[PBE+D3] zinc-blende AlAs (space group F-43m), at 2 GPa: mean electron effective mass = 0.31 electron masses [measured: AlAs (zinc blende, F-43m) at ambient pressure: electron mass 0.71 m_e (density-of-states)]
[GGA-PBEsol] α-MoB2 (space group P6/mmm): lattice constant a = 3.020 Å, lattice constant c = 3.280 Å, density = 7.533 g/cm³, mean distance to the nearest neighbour = 1.961 Å, shortest distance from Mo to its first shell of neighbours = 2.394 Å, longest distance from Mo to its first shell of neighbours = 2.394 Å [measured: a = 3.05, c = 3.113 Å (AlB2 type), density 7.8 g/cm³ (hexagonal)]
[PBE+D3] beta-cristobalite SiO2 (space group I-42d), at 8 GPa: mean electron effective mass = 0.49 electron masses [measured: SiO2 (amorphous): electron mass 0.5 m_e (film, tunnelling effective mass, thermally grown thin oxide, Fowler-Nordheim tunnelling)]
[EAM (force field)] Al2CuNi (space group R3m, #160) (remark: doubtful: it relaxed to a cell whose proportions differ from the given one's by over 8%): shear modulus (Hill average) = 29.87 GPa, Young's modulus (Hill average) = 79.80 GPa, elastic constant C11 = 120.4 GPa, elastic constant C12 = 57.90 GPa, elastic constant C13 = 56.15 GPa, elastic constant C33 = 150.1 GPa
[r²SCAN] rock-salt BaTe (space group Fm-3m), +2% biaxial strain in the (001) plane: volume = 45.6 Å³ per atom [measured: unstrained BaTe (Fm-3m): volume 42.62 Å³/atom (diffraction)]
[GGA-PBEsol] ScAl2In (space group P4/mmm): longitudinal speed of sound in a polycrystal = 5.782 km/s, transverse speed of sound in a polycrystal = 3.465 km/s, elastic Debye temperature = 431.5 K
[GGA-PBE] zinc blende ZnS (space group F-43m, #216), (001) biaxial strain, ε = -1%: energy relative to the unstrained cell = 1.145 meV/atom, mean in-plane stress, positive in tension = -0.897 GPa
[r²SCAN] elemental gallium-I, ε = +1% along [100], all other strain components zero (remark: doubtful): energy relative to the unstrained cell = 0.685 meV/atom
[GGA-PBEsol] hexagonal GaInO3 (space group P63/mmc, #194), uniaxial [0001] strain of -0.8% (remark: without LO-TO splitting): highest zone-center phonon frequency = 658 cm⁻¹
[GGA-PBEsol] rock salt calcium monoselenide, -3% equibiaxial strain in (001), other strain components zero: hole mass (harmonic mean over directions) = 0.360 m_e, energy relative to the unstrained cell = 22.21 meV/atom, mean in-plane stress, positive in tension = -5.044 GPa
[GGA-PBEsol] Sc4SN3 (space group Pm-3m, #221): formation energy = -1.83 eV per atom
[rev-vdW-DF2] CdCl2-type cadmium(II) bromide, +2.4% equibiaxial strain in (0001), other strain components zero: calculated band gap = 2.43 eV [measured: unstrained CdBr2 (R-3m): band gap 4.5 eV]